According to DFT-LDA, a C_P center (next to 3 Al and 1 In) in orthorhombic InAl3P3As (Amm2, No. 38) (substitution level 1/12) has a theoretical width of the largest electronic gap close to EF of 0.646 eV and a theoretical energy of the lowest unoccupied state relative to the highest occupied state of 0.000 eV.

At the r2SCAN meta-GGA level, a Sr_K center (6-fold site) in tetragonal K3NO3 (I4cm, No. 108) (16.7% Sr-doped) shows a theoretical width of the largest electronic gap close to EF of 1.595 eV and a theoretical energy of the lowest unoccupied state relative to the highest occupied state of 0.000 eV.

At the HSE06 hybrid DFT level, In2GaSb3 (P21) shows a theoretical width of the largest electronic gap close to EF of 0.328 eV and a theoretical energy of the lowest unoccupied state relative to the highest occupied state of 0.328 eV.

At the DFT-LDA level, Zn substituting for In in InGaAl4P6 (P3m1) (1 in 4) shows a theoretical width of the largest electronic gap close to EF of 1.022 eV and a theoretical energy of the lowest unoccupied state relative to the highest occupied state of 0.000 eV.

According to TASK, a Pb_Sn center (site 3 of 3) in monoclinic Sn3Ge4Te7 (Cm, No. 8) (substitution level 1/12) (remark: doubtful: the cells may differ in a second way, such as a distortion that only some of them made, so their differences needn't come from the stated change) has a theoretical width of the largest electronic gap close to EF of 0.410 eV and a theoretical energy of the lowest unoccupied state relative to the highest occupied state of 0.410 eV.

According to PBE0-1/3, rhombohedral LaBiAl2O6 (R3, No. 146) has a theoretical width of the largest electronic gap close to EF of 6.058 eV and a theoretical energy of the lowest unoccupied state relative to the highest occupied state of 6.058 eV.

According to HSE06 hybrid DFT, CsRbAu2 (Fm-3m) has a theoretical width of the largest electronic gap close to EF of 0.967 eV and a theoretical energy of the lowest unoccupied state relative to the highest occupied state of 0.967 eV.

According to r2SCAN meta-GGA, tetragonal Ga2PSb (I-42d, No. 122) has a theoretical width of the largest electronic gap close to EF of 1.231 eV and a theoretical energy of the lowest unoccupied state relative to the highest occupied state of 1.231 eV.

In experiments on SbTaO4 (phase not stated), the band gap is 3.7 eV (powder). According to DD-r2SCANH, orthorhombic SbTaO4 (Pnna, No. 52) has a theoretical width of the largest electronic gap close to EF of 4.723 eV and a theoretical energy of the lowest unoccupied state relative to the highest occupied state of 4.723 eV.

At the M08-SO level, Zn substituting for Ca in Li2CaMgCl6 (R3) (1 in 4) shows a theoretical width of the largest electronic gap close to EF of 8.633 eV and a theoretical energy of the lowest unoccupied state relative to the highest occupied state of 8.633 eV.

According to optB88-vdW, an Au_Mg center in orthorhombic Mg2GaSbN4 (Pmn21, No. 31) (substitution level 1/8) has a theoretical width of the largest electronic gap close to EF of 0.506 eV and a theoretical energy of the lowest unoccupied state relative to the highest occupied state of 0.166 eV.

When MgO2 (Pa-3) is measured, the optical gap is 4.41 eV (nanostructure, UV-Vis absorption). At the HSE06 hybrid DFT level, cubic magnesium peroxide shows a theoretical width of the largest electronic gap close to EF of 6.352 eV and a theoretical energy of the lowest unoccupied state relative to the highest occupied state of 6.352 eV.